DFT results

When As(Si) in Ge5Si (space group I-4m2, tetragonal) (1 in 5) is calculated with PET-MAD-S 1.6 (machine-learned potential), the substitution energy is 0.4 eV.
We ran PBE+D3(BJ) on ordered In0.5Ga0.5Te (space group P-6m2, hexagonal) and found that its calculated widest gap near the Fermi level is 0.245 eV and its calculated gap between filled and empty levels is 0.245 eV.
When Mg5ZnO6 (space group Amm2) is calculated with DFT (PBEsol), the lattice constant a is 4.219 Å, the lattice constant b is 3.492 Å and the lattice constant c is 18.10 Å.
When a SiCO4(010) slab (space group Cc, monoclinic) (7.8 Å film) is calculated with PBE+D3, the ionization potential is 8.5 eV.
We ran DFT (PBEsol) on Ga3Sc2AlN6 (space group P31m, trigonal) (remark: without LO-TO splitting) and found that its highest zone-center phonon frequency is 714 cm⁻¹.
When P(O) (4-fold site) in SrNbO3 (space group C2/m, monoclinic) (1 in 18) is calculated with DFT (PBEsol), the density of states within about 0.4 eV of the Fermi level is 0.235 states/eV per atom.
When a slab model of the (111) surface of AuAg3 (about 10 Å thick, with Zn for the outermost Ag) is calculated with DFT (PBE) (remark: doubtful), the density of states within about 0.2 eV of the Fermi level is 0.333 states/eV per atom.
When Cd3CoSe3S (space group Amm2) is calculated with DFT (PBE), the calculated band gap is 0.2 eV.
When a tetragonal HfO2(101) slab (11.9 Å film) is calculated with r2SCAN meta-GGA, the ionization potential is 7.1 eV.
We ran DFT (PBEsol) on Ba2BiSb2 (space group Immm, orthorhombic) and found that its volume is 36 Å³ per atom. In experiments on Ba2BiSb2 (Immm), the volume is 36.55 Å³/atom (293 K, diffraction).
When a CdAs2O6(11-20) slab (space group P-31m, trigonal) (7.3 Å film) is calculated with DFT (PBEsol), the mean distance to the nearest neighbour is 1.844 Å, the distance between the film's outermost nuclei is 6.846 Å and the shortest distance between two atoms is 1.690 Å.
When In(Ga)^0 (site 2 of 3) in ordered In0.5Ga1.5O3 (space group R3, rhombohedral) (40-atom cell, from the pure elements) is calculated with PET-OMat-S (machine-learned potential), the formation energy is 0.8 eV.
When a MgFeF4(010) slab (space group Cmmm, orthorhombic) (13.7 Å film) is calculated with DFT (PBEsol), the net magnetic moment is 0.7 μB per atom.
When Cl substituting for Te (next to 3 Sc) in ScSbSeTe2 (space group R3m) (25% Cl) is calculated with r²SCAN+rVV10, the density of states within about 0.4 eV of the Fermi level is 0.453 states/eV per atom.
We ran HSE06@PBE on Al2GaAs3 (space group Cc, monoclinic) and found that its calculated widest gap near the Fermi level is 2.082 eV and its calculated gap between filled and empty levels is 2.082 eV.
We ran PET-OMat-S+D3(BJ) (machine-learned potential) on ordered CaMo0.5W0.5O4 (space group I-4, tetragonal) and found that its bulk modulus is 81 GPa.
When In substituting for Ni in Sr2NiMoO6 (space group I4/m) (1 in 4) is calculated with B3LYP, the calculated widest gap near the Fermi level is 2.211 eV, the calculated gap between filled and empty levels is 0.000 eV, the net spin moment of the cell is 5 μB and the largest spin moment on one atom is 1.679 μB. In experiments on Sr2NiMoO6 (I4/m), the band gap is 2.1 eV (nanostructure, optical absorption).
We ran DFT (PBEsol) on scheelite-type NaReO4 and found that its volume is 14 Å³ per atom.
When a (100) film of NiSi (about 8 Å thick, with Ge for the outermost Si) is calculated with DFT (PBEsol), the work function is 4.8 eV.
When tetragonal BaFe2As2 (space group I4/mmm, tetragonal) is calculated with r²SCAN+rVV10, the volume is 19 Å³ per atom. Experiment gives it a volume of 20.43 Å³/atom (293 K, diffraction).
We ran DFT-LDA on Vac(N)^0 (site 4 of 6) in In4GaAlN6 (space group P3m1, trigonal) (36-atom cell, from the pure elements) and found that its formation energy is 2.6 eV.
When an ordered Sn0.5Si2Ge1.5C(010) slab (space group Cm, monoclinic) (7.3 Å film) is calculated with PET-OMAD-S (machine-learned potential), the surface energy is 1.2 J/m².
When MgY2C2 (space group P-6m2, hexagonal) is calculated with PET-OMat-S (machine-learned potential), the formation energy is 0.2 eV per atom.
When a beta-Pt2Si(10-10) slab (11.2 Å film) is calculated with PET-OMAD-S (machine-learned potential), the surface energy is 1.7 J/m².